Computed values

Crystal; Space group; System; Method; Remark; Result; expt.
BaFeRhO6; P312; -; r2SCAN; doubtful; "VRH shear modulus G 39.93 GPa; polycrystalline Young's modulus (Hill) 106.4 GPa; elastic modulus C11 194.7 GPa; elastic modulus C12 94.02 GPa; elastic modulus C13 65.35 GPa; elastic modulus C33 135.4 GPa"; -
AuIn2; Pnma; +1.6% biaxial strain in the (100) plane; TM; -; electronic DOS in a window of about ±0.4 eV centered on the Fermi energy 0.403 states/eV per atom; -
La2PdAs2; P63/mmc; -; HSE06; -; electronic DOS in a window of about ±0.2 eV centered on the Fermi energy 0.112 states/eV per atom; -
α-Cu₂BaSe₂; -; -; M06-HF; -; "strong-absorption onset (α = 10 μm⁻¹) 7.297 eV; optical reflectance for 589 nm light 13.39 %; n(589 nm) 2.155; imaginary refractive index (589 nm) 0.000; n(193 nm) 2.585; imaginary refractive index (193 nm) 0.000"; -
Ti-Pd-Pt-In compound Ti₃Pd₂PtIn₃; No. 189; ε = +3.6% along [0001], all other strain components zero; HISS; -; magnetic moment per atom 0.41 μ_B/atom; -
NpPd₂Si₂ (neptunium palladium silicide); No. 139; +3.6% (110) biaxial strain, out-of-plane dimension fixed; r2SCAN-L; not the ground state; "electronic DOS in a window of about ±0.2 eV centered on the Fermi energy 0.828 states/eV per atom; DOS spin polarization near EF 18.43 %; maximum atom-resolved spin moment 3.729 μ_B"; -
Ni-Ru-Al compound Ni₂RuAl₄; No. 160; -; PBEsol; -; mean atomic volume 13.4 A^3/atom; -
Hf₄MoSi₃ (hafnium molybdenum silicide); No. 140; -; PBEsol; -; electronic DOS in a window of about ±0.4 eV centered on the Fermi energy 0.549 states/eV per atom; -
K₂Na₄I₅Cl; No. 12; strained +2.4% in shear between [010] and [001]; r2SCAN; -; effective mass of electrons 0.33 mₑ; -
Ce-Ir-Sn compound CeIrSn₃; No. 107; -; LDA; -; "electronic DOS in a window of about ±0.2 eV centered on the Fermi energy 2.740 states/eV per atom; DOS spin polarization near EF 82.28 %; maximum atom-resolved spin moment 0.812 μ_B"; -
Y₂Pt₂O₅ (yttrium platinum oxide); No. 84; -; r2SCAN; -; formation energy from the elements -2.38 eV atom⁻¹; -
BaPdAgBiSb; Pma2; at 6 GPa; r2SCAN; -; "longest center-to-vertex distance in the Pd coordination polyhedron 2.773 angstrom; volume strain εV -7.562 %"; -
Y2CoMnCSi2; Cm; -; PET-OMat-S (machine-learned potential); -; mean atomic volume 15.6 A^3/atom; -
Pt-Pd-Ga compound Pt₄Pd₄Ga; No. 139; -; PBEsol; -; incompressibility 236 GPa; -
yttrium monotelluride; No. 187; -; OFR2; -; mean atomic volume 28.6 A^3/atom; YTe (Fm-3m): volume 28.57 Å³/atom (diffraction)
Ni-Pt-Au-Ag compound NiPtAu₂Ag₄; No. 6; (001) in-plane biaxial strain of -1.5%; r2SCAN; -; "electronic DOS in a window of about ±0.2 eV centered on the Fermi energy 0.440 states/eV per atom; strain energy 5.982 meV per atom; direction-averaged in-plane stress σip (positive for tension) -4.097 GPa"; -
C₂H₆N₁₀O₂; No. 2; at 3 gigapascals; HSE06+D3; -; mean atomic volume 8.0 A^3/atom; C2H6N10O2 (P-1) at ambient pressure: volume 8.73 Å³/atom (153 K, diffraction)
CoCuC₄N₄Se₄; No. 82; -; HISS; doubtful; computed bandgap 0.63 eV; -
Ta₂GaSe₂ (tantalum gallium selenide); No. 166; (0001) in-plane biaxial strain of -1.5%; r2SCAN+D3(BJ); -; "cell length a 3.213 angstrom; c lattice constant 32.14 angstrom; mass density 10.22 g/cm³; average nearest-neighbor distance 2.583 angstrom; distance from selenium to the closest atom in its first coordination shell 2.534 angstrom; longest center-to-vertex distance in the Se coordination polyhedron 2.534 angstrom"; -
ordered Ge₀.₅Si₀.₅O₂; No. 109; (001) in-plane biaxial strain of +3%; PET-OMAD-S (machine-learned potential); -; "strain energy 17.84 meV per atom; direction-averaged in-plane stress σip (positive for tension) 10.22 GPa"; -
Ga₄P₃N; No. 221; cell parameters taken from Ga₄As₃N; r2SCAN; -; incompressibility 64 GPa; -
1T-SiTe2; P-3m1; +3% uniaxial strain along [11-20]; HSE06+D3(BJ); -; computed bandgap 0.00 eV; -
chalcopyrite magnesium silicon arsenide; -; -; SCAN; -; mean atomic volume 23.3 A^3/atom; -
Hf6InGaN; P3m1; -; PET-OMat-S (machine-learned potential); -; "elastic modulus C44 53.54 GPa; VRH Poisson's ratio 0.301; vL (polycrystal) 3.984 km/s; transverse acoustic velocity vT in polycrystalline form 2.124 km/s; Debye temperature from elastic wave velocities 265.0 K"; -